Calculated properties

[GGA-PBE] Co2AgCu (space group P4mm), (1 1 0)-oriented surface, thickness t = 5.7 Å: DOS near EF (about ±0.2 eV) = 0.744 states/eV per atom, electron spin polarization in an energy window around EF = -47.60 %, largest local spin magnetic moment μ_spin = 1.882 μ_B
[PET-OMat-S (machine-learned potential)] SnSi3Ge4 (space group Pm), neutral Ge vacancy (next to 3 Ge and 1 Si), 32-atom cell, from the pure elements: ΔEf = 1.04 eV
[GGA-PBE] Au2O3 (space group Fdd2): computed band gap = 0.86 eV
[HSE06] beta-GaS (space group P6_3/mmc), 2D sheet, 4L: IP = 6.26 eV; vs experimental value: GaS (P63/mmc): ionisation energy 6.5 eV (ultraviolet photoemission in ultrahigh vacuum)